Crystal  Space group  Method  Remark  Result  measured
Cd2SiO4  Fddd  r2SCAN  -  lattice constant a 6.013 Å; lattice constant b 9.815 Å; lattice constant c 11.871 Å  a = 6.011 Å (single crystal, single-crystal X-ray diffraction, on the paper's own axes)
Ni2TiAl  Fm-3m  rVV10  -  lattice constant a 5.915 Å  a = 5.86 Å (L2_1)
δ-YH2  Fm-3m  PBEsol  -  lattice constant a 5.154 Å  a = 5.205 Å
hexagonal yttrium gold germanide YAuGe  No. 186  revPBE+D3  -  lattice constant a 4.420 Å; lattice constant c 7.124 Å  a = 4.406, c = 7.301 Å (single crystal, 295 K, single-crystal X-ray diffraction)
cubic hafnium(IV) nitride  -  RPBE  -  lattice constant a 6.788 Å  a = 6.701 Å (Th3P4 type)
tetragonal zinc arsenide (Zn3As2)  No. 137  optB86b-vdW  -  lattice constant a 8.359 Å; lattice constant c 11.756 Å  a = 8.32, c = 11.76 Å (Zn3P2 type)
C15 LuFe2  Fd-3m  PBE  -  lattice constant a 7.146 Å  a = 7.215 Å (MgCu2 type)
hexagonal MgEu9B20O41S2  No. 176  RPBE  it relaxed far from the starting structure  lattice constant a 8.446 Å; lattice constant c 25.544 Å  -
spinel cadmium indium sulfide  -  r2SCAN+D3  -  lattice constant a 10.867 Å  a = 10.797 Å (spinel)
cubic cerium dialuminide (CeAl2)  No. 227  vdW-DF-cx  -  lattice constant a 7.900 Å  a = 8.06 Å (C15 (Cu2Mg type), diffraction)
NaCl-type silver fluoride  -  vdW-DF-cx  -  lattice constant a 4.913 Å  a = 4.92 Å (rocksalt, 298 K)
monoclinic double perovskite strontium yttrium niobate  -  PBE  -  lattice constant a 5.836 Å; lattice constant b 5.927 Å; lattice constant c 10.124 Å; cell angle β 124.98 degrees  -